Simulation summary

Experiment gives unstrained FePS3 (monoclinic layered, C2/m) an ordered moment of 4.52 μB (single crystal, for Fe, 2 K, single-crystal neutron diffraction).
Task: estimate the HSE06 result for FePS3 (iron thiophosphate) (C2/m, No. 12) (+2.4% isotropic strain within the (001) plane) (remark: not the ground state).
Answer: computed smallest direct gap 2.714 eV and largest spin moment on one atom 3.537 μB

Task: estimate the PBE result for LiNbTeO6 (R3).
Answer: volume 11.7 Å³/atom

Q: What does r2SCAN+rVV10 give for W3SnS4Se4 (Pmm2, No. 25)?
A: The density of states within about 0.4 eV of the Fermi level is 0.213 states/eV per atom.

Experimentally, SiO2 (P3221) has a volume of 12.56 Å³/atom (diffraction).
Task: estimate the Tersoff (force field) result for SiO2 (silicon(IV) oxide) (C2, No. 5).
Answer: volume 18.6 Å³/atom

Experimentally, NiSi (Pnma) has a highest zone-centre phonon of 398 cm⁻¹ (film, Raman scattering at room temperature).
Task: estimate the PET-OMat-S (machine-learned potential) result for B2 nickel monosilicide (Pm-3m, No. 221) (remark: without LO-TO splitting).
Answer: highest zone-center phonon frequency 223 cm-1

Task: estimate the r2SCAN result for Pt2Ru2GeSi3 (Pm, No. 6) (+3% biaxial (001) strain at constant perpendicular cell length).
Answer: mean distance to the nearest neighbour 2.454 Å, shortest distance from Si to its first shell of neighbours 2.443 Å and longest distance from Si to its first shell of neighbours 2.879 Å

Task: estimate the MACE-MPA-0 (machine-learned potential) result for CdCrO4 (cadmium(II) chromate) (I41/amd, No. 141) (remark: doubtful: the cell is unstable against strain in DFT).
Answer: elastic constant C11 126.1 GPa, elastic constant C12 61.21 GPa, elastic constant C13 74.28 GPa, elastic constant C33 145.9 GPa and elastic constant C44 -46.13 GPa

Q: What does HSEsol give for platinum palladium selenide (PtPdSe4) (P21/c, No. 14) (+2% strain along the [001] axis, no transverse cell relaxation)?
A: The computed band gap is 0.70 eV.

Q: What does PBE+U give for potassium manganese platinum fluoride (KMnPtF5) (Imma, No. 74)?
A: The net magnetic moment is 0.00 μB/atom.

Experiment gives FeB (Pnma) an ordered moment of 1.1 μB (for Fe, 4 K, magnetisation).
Q: What does PBE give for B27 iron monoboride (AFM, alternating (010) planes)?
A: The density of states within about 0.2 eV of the Fermi level is 0.844 states/eV per atom and the largest spin moment on one atom is 1.051 μB.

Task: estimate the MEAM (force field) result for the Co-Cu compound CoCu (P-6m2, No. 187) (-1.6% isotropic strain within the (11-20) plane).
Answer: energy relative to the unstrained cell 5.348 meV/atom and mean in-plane stress, positive in tension -4.601 GPa

Q: What does PBEsol give for CuSbTe2 (copper antimony ditelluride) (R-3m, No. 166)?
A: The volume is 24.5 Å³/atom.

Task: estimate the r2SCAN result for SnZnGe2N4 (Cm, No. 8).
Answer: mean electron effective mass 0.45 m_e

Q: What does HSE06@PBE give for a 2D form of GaTe (gallium monotelluride) (in-plane strain: +2%, biaxial)?
A: The computed band gap is 1.95 eV.

Q: What does vdW-DF2 give for YLuSi2O7 (C2, No. 5)?
A: The hole mass (harmonic mean over directions) is 2.721 m_e.

Experimentally, AuGa (Pnma) has a melting point of 735 K (experimental phase diagram of Cooke and Hume-Rothery).
Q: What does PBEsol give for the Au-Ga compound AuGa (Pnma, No. 62)?
A: The density of states within about 0.2 eV of the Fermi level is 0.227 states/eV per atom and the melting point is 637.4 K.

Task: estimate the rev-vdW-DF2 result for h-boron nitride (P63/mmc, No. 194) (+3% uniaxial strain parallel to [11-20]).
Answer: lowest optical phonon at the zone centre (negative if imaginary) 35.70 cm⁻¹

Task: estimate the PBE result for a 2D form of TiSnSSe3 (uniaxial strain of +1% parallel to the shortest primitive vector).
Answer: lattice constant a 3.677 Å, lattice constant b 6.573 Å, mean distance to the nearest neighbour 2.545 Å, height between the outermost atoms 3.113 Å, shortest distance from Sn to its first shell of neighbours 2.650 Å and longest distance from Sn to its first shell of neighbours 2.853 Å

Task: estimate the r2SCAN+rVV10 result for HfFe3 (R-3m).
Answer: formation energy 0.08 eV/atom

Q: What does r2SCAN give for barium tin titanium oxide (Ba2SnTiO6) (P4/mmm, No. 123) (remark: doubtful)?
A: The mean electron effective mass is 0.72 m_e.

Task: estimate the r2SCAN result for TaSiC2 (Pm, No. 6) (remark: doubtful: it includes the strain energy of another functional's geometry).
Answer: formation energy -0.05 eV/atom

Q: What does PBE give for indium scandium oxide (In3ScO6) (R3, No. 146)?
A: The lowest optical phonon at the zone centre (negative if imaginary) is 125.8 cm⁻¹, the mean electronic relative permittivity is 4.877, the long-wavelength refractive index (mean over directions) is 2.208 and the birefringence (extraordinary less ordinary index) is -0.067.

Q: What does LDA give for titanium tantalum niobium carbide (TiTaNbC3) (I4mm, No. 107) (-1.6% isotropic strain within the (001) plane)?
A: The volume is 10.2 Å³/atom.

Task: estimate the PBE+D3(BJ) result for CdPTe3 (C2/m).
Answer: volume 29.9 Å³/atom